Calculated properties

We ran PBEsol on trigonal Al4As5Ga2P in P3m1 (shear strain of +2.4% between the [0001] and [1-100] directions) and found that its mean distance to the closest neighbouring atom is 2.428 Å, its minimum first-shell coordination distance d_min of P is 2.381 Å and its maximum first-shell bond length around phosphorus is 2.414 Å. As measured, unstrained HfO2 (P21/c) has a volume of 11.53 Å³/atom (diffraction). We ran PBEsol on ferroelectric orthorhombic HfO2 (-0.8% [010] uniaxial strain) and found that its atomic volume is 10.8 Å^3/atom. We ran r2SCAN on Ni3Au3InSn in Pmm2 and found that its magnetization M is 0.12 μB/atom. When hexagonal AlO6Sc2Y in P-6m2 is calculated with PBEsol (remark: doubtful), the harmonic mean of the directional hole effective masses is 2.619 m_e. When monoclinic Nb2O8Pb3 in C2 is calculated with r2SCAN, the atomic volume is 16.2 Å^3/atom. When trigonal HfMoN4W2 in P-3m1 (biaxial ε∥ = +1.2%, (11-20) plane) is calculated with r2SCAN, the cell parameter a is 2.905 Å, the cell parameter along the c axis is 11.73 Å, the mass per unit volume is 13.66 g/cc, the mean distance to the closest neighbouring atom is 2.209 Å, the minimum first-shell coordination distance d_min of Mo is 2.210 Å and the maximum first-shell bond length around molybdenum is 2.213 Å. We ran rev-vdW-DF2 on BaMnAsCl in Cm (remark: doubtful) and found that its harmonic mean of the directional hole effective masses is 1.073 m_e. We ran PBEsol on cubic Br3PbRb in Pm-3m and found that its ν_VRH is 0.333.